Calculated properties

We ran DFT (PBE) on wurtzite magnesium sulfide in P6_3mc, hexagonal and found that its static dielectric constant κ is 6.8. Experimentally, MgS (rock salt, Fm-3m) has a static permittivity of 11.
We ran PET-OMat-S (machine-learned potential) on AlN4Sc3 in C2/m, monoclinic and found that its atomic volume is 10.8 Å^3/atom.
We ran DFT (PBEsol) on C2VW in Pmm2, orthorhombic ((001) plane strained biaxially by +3%) and found that its calculated band-gap energy is 0.00 eV.
When LaMoNaO5 in P4/nmm, tetragonal (pressurized to 3 GPa) is calculated with DFT-LDA, the calculated band-gap energy is 2.88 eV.
When BrNbSb in P3m1, trigonal is calculated with DFT-LDA, the mean density of states in a window of roughly ±0.2 eV centred on EF is 0.663 states/eV per atom and the avg. Fermi velocity vF is 3.671 10⁵ m/s.
We ran DFT (PBE) on As2Ga3Sb in P3m1, trigonal and found that its atomic volume is 26.3 Å^3/atom.
When orthorhombic nickel monosilicide in Pnma, orthorhombic (pressurized to 1.5 GPa) is calculated with DFT (PBEsol), the cell parameter a is 5.102 Å, the lattice parameter b is 3.348 Å, the c is 5.484 Å, the density is 6.152 g cm⁻³, the average nearest-neighbor distance is 2.261 Å and the shortest Ni–neighbor distance in the first coordination shell is 2.261 Å. Experiment gives NiSi (B31 (MnP type), Pnma) at ambient pressure a density of 5.86 g/cm³. Experiment gives NiSi (Pnma) a = 5.18, b = 3.34, c = 5.62 Å (diffraction, on the paper's own axes).
We ran r2SCAN meta-GGA on GePd2Pt4Si2 in Immm, orthorhombic (ε_[010] = -1.5%, uniaxial) and found that its mean density of states in a window of roughly ±0.2 eV centred on EF is 0.267 states/eV per atom, its ΔE vs. the undeformed cell is 1.386 meV per atom and its longitudinal stress in uniaxial tension (+) or compression (−) is -1.838 GPa.
When NiPtSi4V2 in Pm, monoclinic is calculated with WC, the mean density of states in a window of roughly ±0.2 eV centred on EF is 0.393 states/eV per atom.
We ran r2SCAN meta-GGA on cerium hexaboride (CeB6) in Pm-3m, cubic and found that its net magnetic moment μ is 0.13 Bohr magnetons per atom.
When Al2InLa2Sb in Imm2, orthorhombic is calculated with DFT (PBEsol), the lowest zone-center optical phonon frequency (negative if imaginary) is -41.87 cm⁻¹.
When CrGa2Mn in Fm-3m, cubic is calculated with DFT-LDA, the enthalpy of formation is 0.07 eV per atom.
When GePt3Si3Ti in Pm, monoclinic (ε_[010] = +2%, uniaxial) is calculated with DFT (PBE), the maximum distance from Pt to its first-shell neighbors is 2.919 Å and the ⟨ε⊥⟩ is -0.641 %.
When CuO4V in Imma, orthorhombic (ε_[001] = +1%, uniaxial) is calculated with r2SCAN meta-GGA, the ΔE vs. the undeformed cell is 0.033 meV per atom and the longitudinal stress in uniaxial tension (+) or compression (−) is 0.621 GPa.
We ran DFT-LDA on N3NbTi2 in I4/mmm, tetragonal and found that its calculated band-gap energy is 0.00 eV.
When TiWRuAl2 in I4mm (+2% uniaxial strain along [100], other dimensions held) is calculated with DFT (PBEsol) (remark: doubtful), the ΔE vs. the undeformed cell is 4.055 meV per atom.
When Mg2O8Ti3 in P6_3mc, hexagonal is calculated with rigid-ion Morse (force field), the atomic volume is 11.2 Å^3/atom.
We ran revTPSS on cobalt aluminide (CoAl) in P3m1, trigonal and found that its mean density of states in a window of roughly ±0.2 eV centred on EF is 0.879 states/eV per atom, its avg. Fermi velocity vF is 2.443 10⁵ m/s, its degree of spin polarisation around EF is -48.48 % and its largest local magnetic moment (spin contribution) is 1.347 μ_B.
When InAlPAs in Pmm2 (-1.5% biaxial strain in the (001) plane) is calculated with DFT (PBEsol), the atomic volume is 23.7 Å^3/atom.
When cubic perovskite magnesium metastannate is calculated with DFT (PBEsol), the atomic volume is 13.1 Å^3/atom.
When nickel bromide (NiBr2) in P-3m1, trigonal (pressurized to 3 GPa) is calculated with HSE06 hybrid DFT, the net magnetic moment μ is 0.67 Bohr magnetons per atom.
We ran r2SCAN meta-GGA on GaAl4As5 in Cm (-3% uniaxial strain along [001]) and found that its cell parameter a is 13.28 Å, its lattice parameter b is 4.040 Å, its c is 9.533 Å, its density is 4.087 g cm⁻³, its average nearest-neighbor distance is 2.420 Å and its shortest As–neighbor distance in the first coordination shell is 2.418 Å.
We ran SevenNet-l3i5 (machine-learned potential) on GaInS3 in C2/m, monoclinic and found that its atomic volume is 22.2 Å^3/atom.
When Ge7S2Se6Sn in Pm, monoclinic ((001) plane strained biaxially by +1.6%) is calculated with DFT (PBEsol), the hole effective mass (harmonic mean over directions) is 0.593 m_0.